When the (001) orthorhombic Ni6Cu5Al surface (space group Immm) (16.0 Å film) is calculated with DFT (PBEsol), the electron work function is 4.92 eV.
When the (10-11) surface of Ni2AuSn4 (space group R-3m) (10.9 Å film) is calculated with hybrid DFT (HSE06), the density of electronic states g(E) within roughly 0.2 eV on either side of the Fermi level is 0.284 states/eV per atom.
When C14 Laves phase ScTc2 (space group P63/mmc) is calculated with DFT (r2SCAN), the cell parameter a is 5.216 Å and the lattice parameter c is 8.546 Å. Experimentally, it has a = 5.223, c = 8.571 Å (MgZn2 type (C14)).
When the (010) orthorhombic CsRbTlBi surface (space group Imm2) (15.7 Å film) is calculated with HISS, the VBM depth below vacuum is 2.36 eV.
When the V(Hf) (q = 0) defect in monoclinic Ti5Hf2C2N5 (space group C2/m) (42-atom cell) is calculated with TM, the density of electronic states g(E) within roughly 0.4 eV on either side of the Fermi level is 0.297 states/eV per atom.
When a (110)-oriented slab of ScPtSn (about 9 Å thick, with Ni for the outermost Pt) is calculated with rMS-RPBEl, the density of electronic states g(E) within roughly 0.2 eV on either side of the Fermi level is 0.554 states/eV per atom.
When rhombohedral Ta5Nb2C7 (space group R-3m) is calculated with LDA (VWN), the density of electronic states g(E) within roughly 0.4 eV on either side of the Fermi level is 0.329 states/eV per atom.
We ran DFT (r2SCAN) on the (001) orthorhombic Ba5P4 surface (space group Cmce) (12.5 Å film) and found that its E_surf is 0.44 J m-2.
When the (11-20) surface of LaRh2CoGa4 (space group R-3m) (10.4 Å film) is calculated with DFT (r2SCAN), the mean NN distance is 2.537 Å, the slab thickness d between the centres of the outermost atoms is 8.664 Å and the closest atom–atom distance is 2.352 Å.
We ran hybrid DFT (HSE06) on the As(O) defect (site 1 of 4) in monoclinic La2TaNbO8 (space group C2) (1 in 16) (remark: doubtful) and found that its calculated maximum bandgap in the neighbourhood of the Fermi energy is 1.573 eV.
When cubic Sr3SbBr3 (space group Pm-3m) is calculated with DFT (PBEsol), the calculated maximum bandgap in the neighbourhood of the Fermi energy is 1.380 eV and the calculated energy of the lowest unoccupied state relative to the highest occupied state is 1.380 eV.
We ran hybrid DFT (HSE06) on the Ge(O) defect (2-fold site) in tetragonal VMoO5 (space group P4/n) (1 in 20) (remark: doubtful: the cell isn't fully relaxed) and found that its energy of substitution is 4.27 eV.
When a 2D form of monoclinic CuAlTe2 (space group Pm) (1 layer) is calculated with HSE06+D3 (remark: doubtful), the calculated E_g is 1.87 eV. In the lab, bulk CuAlTe2 (I-42d) shows a band gap of 2.06 eV.
We ran DFT (PBEsol) on the (100) monoclinic Mg3Hf2TaN6 surface (space group C2/m) (6.6 Å film) and found that its density of electronic states g(E) within roughly 0.2 eV on either side of the Fermi level is 0.219 states/eV per atom.
When the (010) monoclinic ordered CdS0.75Se0.25 surface (space group C2/m) (7.7 Å film) is calculated with BEEF-vdW, the VBM depth below vacuum is 5.42 eV.
We ran DFT (PBEsol) on the (100) tetragonal Cu2MnSiS4 surface (space group I-42m) (7.9 Å film) and found that its mean NN distance is 2.164 Å, its slab thickness d between the centres of the outermost atoms is 8.011 Å and its closest atom–atom distance is 2.072 Å.
We ran PET-OMat-S (machine-learned potential) on the V(Ni) (q = 0) defect in monoclinic Sr2NiGe2 (space group C2/m) (30-atom cell, from the pure elements) and found that its ΔE_f is 1.08 eV.
We ran r2SCAN+rVV10 on the (100) tetragonal YCuBC surface (space group P4/nmm) (5.3 Å film) and found that its electron work function is 3.76 eV.
When the V(Al) (q = 0) defect (site 5 of 7) in rhombohedral Al7P5As2 (space group R3m) (56-atom cell, from the pure elements) is calculated with LAK (remark: doubtful: it includes the strain energy of another functional's geometry), the ΔE_f is 5.43 eV.
When orthorhombic TiV3S8 (space group Immm) is calculated with MS-PBEl, the density of electronic states g(E) within roughly 0.4 eV on either side of the Fermi level is 0.644 states/eV per atom.
We ran rVV10 on the Cl(Se) defect (site 1 of 3) in triclinic ordered GaSe0.375S0.625 (space group P1) (1 in 6) and found that its energy of substitution is 0.35 eV.
We ran DFT (PBEsol) on the Mn(W) defect in hexagonal NbWIr6 (space group P-6m2) (1 in 6) and found that its density of electronic states g(E) within roughly 0.4 eV on either side of the Fermi level is 0.492 states/eV per atom, its DOS spin polarization near E_F is 11.74 %, its net magnetic moment of the simulation cell (spin only) is 3.045 μ_B and its maximum local spin moment is 3.034 μ_B.
When the (100) tetragonal La2Sc2Bi2P surface (space group I4/mmm) (12.1 Å film) is calculated with hybrid DFT (HSE06), the density of electronic states g(E) within roughly 0.2 eV on either side of the Fermi level is 0.665 states/eV per atom.
We ran DFT (PBEsol) on triclinic Cd3ZnS3Te (space group P1) and found that its mean atomic volume is 25.5 Å³ per atom.
We ran r2SCAN+D3(BJ) on the (0001) hexagonal Fr2RbSb surface (space group P6_3/mmc) (6.0 Å film) and found that its E_surf is 0.16 J m-2.
We ran r2SCAN+SOC on the Mo(Hf) (q = 0) defect in monoclinic HfTiMoSi6 (space group P2) (36-atom cell, from the pure elements) (remark: doubtful: it includes the strain energy of another functional's geometry) and found that its ΔE_f is 0.04 eV.
We ran GAM on VAlF5 (space group Immm) and found that its maximum local spin moment is 2.736 μ_B.
When the (001) monoclinic YAgSnTe3 surface (space group P2_1/m) (9.4 Å film) is calculated with DFT (PBEsol), the EA is 3.99 eV.
When a sheet of AlB3N2P2 (space group Cm) (2 layers) is calculated with rev-vdW-DF2, the calculated E_g is 1.62 eV.
When tetragonal Y3RuNi2 (space group P4/mmm) is calculated with MACE-MPA-0 (machine-learned potential), the wavenumber of the lowest-lying optical phonon at the Brillouin zone centre (negative if imaginary) is 56.22 cm-1.
When the Cl(Br) defect in a sheet of ZrS2Br2 (25% Cl) is calculated with TASK (remark: doubtful: the result may have an error that comes from the set-up or the analysis), the EA is 4.25 eV.
When hexagonal MnIr3 (space group P-6m2) is calculated with DFT (PBEsol), the density of electronic states g(E) within roughly 0.4 eV on either side of the Fermi level is 0.942 states/eV per atom.